Computed values

At the GGA-PBEsol level, orthorhombic SiSn in I212121 shows a calculated Eg of 0.17 eV.
According to GGA-PBEsol, FrOsF6 in R-3m has a Voigt–Reuss–Hill shear modulus of 5.14 GPa, a Hill Young's modulus EH of 13.56 GPa, an elastic stiffness c11 of 23.06 GPa, an elastic stiffness c12 of 9.46 GPa, an elastic stiffness c13 of 5.43 GPa and an elastic stiffness c33 of 25.46 GPa.
At the r²SCAN level, tetragonal barium dioxide (uniaxial [001] strain of +0.75%) (remark: without LO-TO splitting) shows a highest Γ-point phonon frequency of 903 1/cm. Experiment gives unstrained BaO2 (I4/mmm) a highest zone-centre phonon of 843 cm⁻¹ (powder, Raman).
According to LDA, tetragonal Al4P2AsSb in P-42m has an effective mass of electrons of 0.21 m₀.